Calculated properties

r²SCAN+rVV10 gives BaPt2Bi2 [P4/nmm] a mean atomic volume of 26.1 Å³ per atom.
HSE06+D3 predicts that BiSI [Pmmn] has a mean atomic volume of 32.8 Å³ per atom. In experiments on BiSI (Pnma), the volume is 29.62 Å³/atom (diffraction).
DFT-r2SCAN predicts that PtO2 [Pnnm] has a mean atomic volume of 11.6 Å³ per atom.
r²SCAN+rVV10 gives Cu2ZnSiTe4 [Pm] a mean atomic volume of 26.3 Å³ per atom.
DFT-HSE06 predicts that Ga8P6Se2S [C2221] has a mean atomic volume of 21.6 Å³ per atom.
DFT-r2SCAN gives Na2ScIO6 [R-3] a mean atomic volume of 11.7 Å³ per atom.
DFT-r2SCAN predicts that Na2Sb4O7 [C2/c] has a mean atomic volume of 18.3 Å³ per atom. Experimentally, Na2Sb4O7 (C2/c) has a volume of 17.61 Å³/atom (diffraction).
r²SCAN+rVV10 predicts that Li2PtTe [P63/mmc] has a mean atomic volume of 18.4 Å³ per atom.
DFT-r2SCAN predicts that NaTl2VO4 [Imm2] has a mean atomic volume of 20.1 Å³ per atom.
DFT-r2SCAN gives Al3VO7 [R3m] a mean atomic volume of 10.9 Å³ per atom.
DFT-r2SCAN gives PrTa3O9 [Cmmm] a mean atomic volume of 13.9 Å³ per atom. As measured, PrTa3O9 (P21/m) has a volume of 12.88 Å³/atom (diffraction).
DFT-r2SCAN predicts that MoAl3B8 [Fmmm] has a mean atomic volume of 8.5 Å³ per atom.
DFT-PBEsol gives KSbF6 [P312] a mean atomic volume of 19.6 Å³ per atom.
r²SCAN+rVV10 gives KRh2P2 [I4/mmm] a mean atomic volume of 19.6 Å³ per atom. Experiment gives it a volume of 19.59 Å³/atom (diffraction).
DFT-r2SCAN gives LaTaF8 [P422] a mean atomic volume of 12.5 Å³ per atom.
HSE06+D3 gives ZrSeS2 [P21/m] a mean atomic volume of 20.4 Å³ per atom.
DFT (LDA) predicts that AgSnSb3Te3 [R3m] has a mean atomic volume of 27.6 Å³ per atom.
DFT-r2SCAN gives Ba2TlBi [Cmcm] (spin-unpolarized) a mean atomic volume of 46.6 Å³ per atom.
DFT-r2SCAN predicts that Mg2Pt3O8 [R-3m] has a mean atomic volume of 11.8 Å³ per atom.
DFT-PBEsol predicts that KNiP3 [I-4m2] has a mean atomic volume of 19.2 Å³ per atom.
DFT-r2SCAN predicts that Er7Ni2Te2 [Imm2] has a mean atomic volume of 25.4 Å³ per atom. In the lab, it shows a volume of 25.26 Å³/atom (110 K, diffraction).
r²SCAN+rVV10 gives Sr3OI3Cl [P-1] a mean atomic volume of 31.7 Å³ per atom.
r²SCAN+rVV10 predicts that HgCdTe2 [Ibam] has a mean atomic volume of 32.6 Å³ per atom.
PBE0 predicts that Li3NbO4 [Pmn21] has a mean atomic volume of 11.2 Å³ per atom. In the lab, Li3NbO4 (C2/m) shows a volume of 9.39 Å³/atom (20 K, diffraction).